Calculated properties

Task: estimate the r2SCAN result for the (110) surface of RuIrSi2 [P4/mmm] (10.5 Å film).
Answer: DOS within ~0.2 eV of EF 0.324 states/eV per atom

Q: What does HSEsol give for SiSb2O7 [P63/m, #176]?
A: The computed VBM–CBM gap is 3.67 eV.

Q: What does MACE-MPA-0+D3(BJ) (machine-learned potential) give for indium metaphosphate [Cc, #9]?
A: The formation enthalpy is -2.28 eV per atom.

Q: What does PBEsol give for the (110) surface of GdC2 [I4/mmm] (5.2 Å film) (remark: not the ground state)?
A: The E_surf is 0.77 J m⁻².

Q: What does r2SCAN give for antimony on the silicon site (SbSi) in Sn2Ge5Si [P3m1, #156] (substituted fraction x = 1/4) (remark: doubtful)?
A: The energy of substitution is 0.30 eV.

Task: estimate the SCC-DFTB (tight binding) result for a silver(11-20) slab [R-3m, #166] (thickness t = 4.3 Å).
Answer: DOS within ~0.2 eV of EF 0.342 states/eV per atom

Q: What does SevenNet-l3i5 (machine-learned potential) give for the (0001) surface of ScCd3 [P63/mmc] (4.8 Å film)?
A: The E_surf is 0.60 J m⁻².

Task: estimate the PBEsol result for a wurtzite cadmium sulphide(11-20) slab [P63mc, #186] (thickness t = 4.1 Å).
Answer: electron affinity (EA) 3.79 eV
When CdS (P63mc) is measured, the electron affinity is 4.5 eV (n-type).

Task: estimate the CHGNet 0.3.0 (machine-learned potential) result for Ga4P3N [P-43m, #215].
Answer: volume 18.3 A^3/atom

Task: estimate the PET-OMat-S (machine-learned potential) result for CoAgAl2 [P4/mmm, #123].
Answer: C44 61.65 GPa

Task: estimate the HSE06@PBE result for a SiGe(100) slab [Imm2, #44] (slab thickness 5.9 Å, H-passivated).
Answer: computed Eg^dir 2.190 eV

Task: estimate the HSE06@PBE result for a GaAlP2(100) slab [P-4m2, #115] (thickness t = 9.7 Å).
Answer: electron affinity (EA) 4.24 eV

Q: What does r2SCAN give for Ge3C2S2 [P3]?
A: The a-axis lattice constant is 9.757 angstrom and the c-axis lattice parameter is 3.311 angstrom.

Task: estimate the PBE result for a TiMoCo2Si2(100) slab [Pmn21, #31] (thickness t = 5.4 Å).
Answer: work function Φ 4.58 eV

Q: What does r2SCAN give for a (001) film of CaSi (about 10 Å thick)?
A: The computed VBM–CBM gap is 0.00 eV.

Q: What does LDA give for PdAuSn2 [P-3m1]?
A: The computed VBM–CBM gap is 0.00 eV.

Task: estimate the r2SCAN result for a (11-20) slab of tantalum nitride (thickness ≈ 7 Å, W substituted for the outermost Ta).
Answer: DOS within ~0.2 eV of EF 0.503 states/eV per atom

Task: estimate the revPBE result for a cesium lead bromide(010) slab [Pnma, #62] (thickness t = 9.0 Å).
Answer: valence band maximum below the vacuum level 5.77 eV
Measurements on CsPbBr3 (orthorhombic perovskite, Pnma) find an ionisation energy of 6.53 eV (film, UPS with fitted band onset).

Q: What does PBE give for Pb substituting for Mo in beta-MoGe2 [I4/mmm] (under +1% of biaxial strain in the (001) plane, 1 in 9) (remark: doubtful: it includes the strain energy of another functional's geometry)?
A: The energy of substitution is 4.91 eV.

Q: What does PBE give for Ge3C [P63mc, #186]?
A: The DOS within ~0.4 eV of EF is 0.142 states/eV per atom.

Q: What does r2SCAN give for Al2InGaP4 [Pm, #6]?
A: The computed VBM–CBM gap is 1.64 eV.

Q: What does SevenNet-l3i5+D3(BJ) (machine-learned potential) give for MnBi2Se2Te2 [R-3m, #166]?
A: The volume is 28.0 A^3/atom.

Task: estimate the PBE result for neutral interstitial boron (B(i)) in ditungsten carbide [P-31m, #162] (cell size N_atoms = 27).
Answer: maximum displacement of a host atom from its unrelaxed position 0.065 angstrom

Task: estimate the PBEsol result for a neutral tin interstitial (Sn(i)) in zinc-blende SiSn (32-atom supercell, Sn-rich conditions).
Answer: formation energy 2.77 eV